Computed values

1. Ti-Nb-Mo-Al compound TiNbMo3Al3 (Pmm2, No. 25), +3% [100]/[001] shear strain: rSCAN theoretical bandgap 0.00 eV
2. La-Co-Ga compound La3CoGa5 (P-62m, No. 189): PBEsol+DMFT theoretical bandgap 0.00 eV
3. titanium tantalum tin carbide (TiTa2SnC4) (R3m, No. 160): PBEsol+DMFT theoretical bandgap 0.00 eV
4. Ru-Pd-Ga compound Ru4PdGa5 (P4/mmm, No. 123): DFT-LDA theoretical bandgap 0.00 eV
5. lithium cadmium telluride (Li2CdTe2) (P2_1/m, No. 11), external pressure of 0.5 GPa: BLYP theoretical bandgap 0.48 eV
6. Sc4Bi4Se8TeS3 (Pm, No. 6): HSE06+D3(BJ) theoretical bandgap 1.40 eV
7. HgSnBi2 (Fm-3m): HISS theoretical bandgap 0.00 eV
8. Ti2KCsO12I2 (C2, No. 5), (001)-plane biaxial strain: +0.8%: DFT (PBEsol) theoretical bandgap 1.88 eV
9. rubidium gold tin germanide (Rb2Au6SnGe) (R3m, No. 160): hybrid DFT (HSE06) theoretical bandgap 0.24 eV
10. Hf-Pt-Ga compound Hf4PtGa (I422, No. 97): hybrid DFT (HSE06) theoretical bandgap 0.00 eV
11. AgF2 (Cmce), +1.5% biaxial strain in the (010) plane: DFT (r2SCAN) theoretical bandgap 0.00 eV [measured: unstrained AgF2 (alpha-AgF2, Pbca): band gap 2.2 eV (ceramic, spectroscopic ellipsometry)]
12. In5AlP3Sb3 (Amm2), +2.4% uniaxial strain along [010]: vdW-DF3-opt1 theoretical bandgap 0.00 eV
13. Sc-Au-Cu-Ga compound Sc4AuCu2Ga (R-3m, No. 166): HSEsol theoretical bandgap 0.00 eV
14. copper fluoride (CuF2) (Cmce, No. 64): HSE06+D3(BJ) (remark: not the ground state) theoretical bandgap 3.98 eV
15. Co4Fe3Ni (P-4m2): PBEsol+DMFT theoretical bandgap 0.00 eV
16. AlYZn2 (Fm-3m): HSE03 theoretical bandgap 0.00 eV